Simulation summary

| formula | space group | case | theory | remark | result | measured |
|---|---|---|---|---|---|---|
| Ca2NH | P-3m1 | - | DFT (PBEsol) | - | lattice parameter along the a axis 3.465 Å; unit cell dimension c 6.076 Å; mass per unit volume 2.501 g cm⁻³; mean nearest-neighbor separation 2.445 Å; distance from calcium to the closest atom in its first coordination shell 2.371 Å; first-shell Ca bond distance (max.) 2.668 Å | - |
| GaAs | R-3m | - | GFN1-xTB (tight binding) | - | volume 25.4 Å³/atom | GaAs (F-43m): volume = 22.59 Å³/atom (diffraction) |
| MoNbN2 | P3m1 | at 10 GPa | DFT (LDA) | - | density of electronic states g(E) within roughly 0.4 eV on either side of the Fermi level 0.403 states/eV per atom | - |
| Ca2HfSnTe6 | P-3m1 | under 3 GPa pressure | DFT (PBE) | - | volume 30.1 Å³/atom | - |
| Mg4SeTe3 | P-4m2 | - | DFT (r2SCAN) | - | volume 31.7 Å³/atom | - |
| BiPb2NbO6 | Pmm2 | - | SevenNet-l3i5 (machine-learned potential) | without LO-TO splitting | highest optical phonon frequency at Γ 826 cm⁻¹ | - |
| Sn3GeS8 | - | sheet, +3% uniaxial strain along a shortest lattice vector, other dimensions held | PET-OMat-S (machine-learned potential) | - | strain-induced change in total energy 6.872 meV atom⁻¹; σ2D (uniaxial, tensile positive) 1.844 N/m | - |
| GeSi4 | R3m | - | DFT (PBEsol) | - | hole effective mass mh* harmonically averaged over directions 0.189 m0 | - |